Computed values

* As1 Ga5 N2 Sb2 (R3m): HISS calculated energy band gap 0.00 eV
* ordered Cd0.5Hg0.25Zn0.25Te0.75S0.25 (Pmm2): Stillinger-Weber (force field) volume 29.9 Å³ per atom
* Hf1 In1 Sc1 Zn1 (P4mm): DFT (PBEsol) volume 19.3 Å³ per atom
* O4 V1 Zr1 (Pc): HISS magnetization M 0.17 μB/atom
* CoNiAl2 (P4/mmm): r2SCAN+rVV10 density of states within about 0.2 eV of the Fermi energy 0.520 states/eV per atom, mean Fermi velocity ⟨vF⟩ 3.802 10⁵ m/s
* ordered Sn0.125Ge0.25Si0.625 (P-42m), ε_[001] = +1%, uniaxial: LAK energy relative to the unstrained structure 0.821 meV per atom, σ (uniaxial, tension positive) 1.162 GPa
* O4 Sn1 Zr1 (I-4m2), (001) in-plane biaxial strain of +0.8%: r2SCAN meta-GGA (remark: without LO-TO splitting) highest phonon wavenumber at q = 0 (without LO–TO splitting) 693 cm⁻¹
* Al2 Fe1 Mn1 (P4/mmm), (100) in-plane biaxial strain of +1%: r2SCAN-L magnetization M 0.63 μB/atom; vs observed: unstrained Al2 Fe1 Mn1 (alloy, Pm-3m): saturation moment per atom 0.44 μB (2 K, SQUID)
* Ag2 Ge1 S3 Te1 Zn1 (Cm): r2SCAN meta-GGA formation enthalpy -0.38 eV/atom
* In1 Na3 P2 (Ibam), (001) in-plane biaxial strain of -2%: r2SCAN meta-GGA largest Na–ligand distance in the first coordination shell 3.597 Å, strain perpendicular to the (001) plane 1.734 %
* rock salt zinc telluride: DFT (PBEsol) (remark: doubtful) mean Fermi velocity ⟨vF⟩ 6.783 10⁵ m/s
* C1 O1 Ti2 (P4/mmm): MACE-MPA-0 (machine-learned potential) volume 9.9 Å³ per atom
* MgAl2HfO6 (R3): DFT (PBEsol) bulk modulus B0 187 GPa
* Nb1 Pt3 W2 (P4/mmm): r2SCAN meta-GGA formation enthalpy -0.35 eV/atom
* GaAl3P3As (R3m): MACE-MPA-0 (machine-learned potential) volume 21.4 Å³ per atom
* As1 Ga6 N4 P1 (P3m1): DFT (PBEsol) bulk modulus B0 124 GPa